## KCuH2 [No. 122]
DFT (r2SCAN) results
theoretical largest gap near EF: 2.661 eV
theoretical HOMO-LUMO gap: 2.661 eV

## Hf5S4Se6 [No. 2], Te_S (site 2 of 2), substitution level 1/8
HSE06+D3(BJ) results
theoretical largest gap near EF: 1.214 eV
theoretical HOMO-LUMO gap: 1.214 eV
experiment: undoped HfS0.8Se1.2 (alloy, CdI2-type layered hexagonal, P-3m1): band gap 1.54 eV (300 K, optical absorption)

## Sr4FeSbO8 [No. 65], As_O (next to 1 Fe), substitution level 1/16
evGW@r2SCAN results
remark: not the ground state
theoretical largest gap near EF: 2.424 eV
theoretical HOMO-LUMO gap: 2.424 eV

## MgCdZn2O4 [Pmm2], Hg substituting for Zn, 1 in 8
WC results
theoretical largest gap near EF: 0.426 eV
theoretical HOMO-LUMO gap: 0.426 eV

## Ba2HoTaO6 [Fm-3m]
PBEsol0 results
theoretical largest gap near EF: 5.654 eV
theoretical HOMO-LUMO gap: 5.654 eV
maximum site-projected spin moment: 3.936 μB

## BiSbSTe2 [No. 1], neutral V_Sb (6-fold site), cell size N_atoms = 30
HSEsol results
remark: doubtful: the k-mesh, or the interpolation on it, may be too coarse
theoretical largest gap near EF: 0.734 eV

## LiLaC2O6 [No. 15]
hybrid DFT (HSE06) results
theoretical largest gap near EF: 6.896 eV
theoretical HOMO-LUMO gap: 6.896 eV

## VTe2H [No. 160]
rVV10 results
theoretical largest gap near EF: 0.619 eV
theoretical HOMO-LUMO gap: 0.619 eV

## GaAl3P3As [No. 8]
r2SCAN+rVV10 results
theoretical largest gap near EF: 1.725 eV
theoretical HOMO-LUMO gap: 1.725 eV

## GaS [No. 166]
DSH results
theoretical largest gap near EF: 2.955 eV
theoretical HOMO-LUMO gap: 2.955 eV
experiment: GaS (3-layer polytype, R-3m): band gap 2.55 eV (film, room-temperature photoluminescence)

## Sb3AsSe6 [No. 11], Bi_As, substitution level 1/4
HISS results
theoretical largest gap near EF: 0.701 eV
theoretical HOMO-LUMO gap: 0.701 eV

## ThNAt [No. 129]
HSE06+D3(BJ) results
theoretical largest gap near EF: 3.373 eV
theoretical HOMO-LUMO gap: 3.373 eV

## MnRh2S4 [No. 141], Pd_Rh, substitution level 1/8
hybrid DFT (HSE06) results
theoretical largest gap near EF: 0.726 eV
theoretical HOMO-LUMO gap: 0.000 eV

## Mg3CdSn2O8 [No. 12], neutral V_O (next to 1 Cd, 1 Mg and 2 Sn), cell size N_atoms = 28
TASK results
theoretical largest gap near EF: 1.959 eV
theoretical HOMO-LUMO gap: 1.959 eV

## LaVO4 [P21/c], In substituting for V, 12.5% In
hybrid DFT (HSE06) results
theoretical largest gap near EF: 2.414 eV
theoretical HOMO-LUMO gap: 2.414 eV
net spin magnetic moment per cell: 2 μB
maximum site-projected spin moment: 0.838 μB
experiment: undoped LaVO4 (monoclinic monazite, P21/c): band gap 3.5 eV (powder)

## InGa5P2As4 [Pmm2], Cd substituting for Ga (site 1 of 5), 1 in 10
optB88-vdW results
theoretical largest gap near EF: 0.319 eV
theoretical HOMO-LUMO gap: 0.000 eV

## CuAlSnSe4 [No. 74], Hg_Cu, substitution level 1/4
hybrid DFT (HSE06) results
theoretical largest gap near EF: 0.533 eV
theoretical HOMO-LUMO gap: 0.000 eV
experiment: undoped CuAlSnSe4 (tetragonal): band gap 1.9 eV

## InGa3Al2P6 [No. 21], neutral Ga_Al, cell size N_atoms = 24
DFT-PBEsol results
theoretical largest gap near EF: 1.462 eV
theoretical HOMO-LUMO gap: 1.462 eV

## CsKAgSb [No. 11], neutral V_Sb, cell size N_atoms = 32
r2SCAN+rVV10 results
theoretical largest gap near EF: 0.950 eV
theoretical HOMO-LUMO gap: 0.000 eV

## Sn5S6Se4, Cl substituting for S (site 2 of 3) in a sheet, 1 in 12
hybrid DFT (HSE06) results
theoretical largest gap near EF: 1.586 eV
theoretical HOMO-LUMO gap: 0.000 eV

## Ba2GaNbO6 [P4/mmm], neutral Ba vacancy, 30-atom cell
r2SCAN+D3(BJ)-ATM results
theoretical largest gap near EF: 1.060 eV
theoretical HOMO-LUMO gap: 0.000 eV

## LiF2H [P63/mmc]
hybrid DFT (HSE06) results
theoretical largest gap near EF: 10.60 eV
theoretical HOMO-LUMO gap: 10.60 eV

## CdPbO3 [No. 148]
hybrid DFT (HSE06) results
theoretical largest gap near EF: 1.282 eV
theoretical HOMO-LUMO gap: 1.282 eV

## CaNi2P2O8 [R-3], neutral Ca vacancy, 52-atom cell
hybrid DFT (HSE06) results
theoretical largest gap near EF: 3.338 eV
theoretical HOMO-LUMO gap: 0.405 eV
net spin magnetic moment per cell: 2 μB
maximum site-projected spin moment: 1.782 μB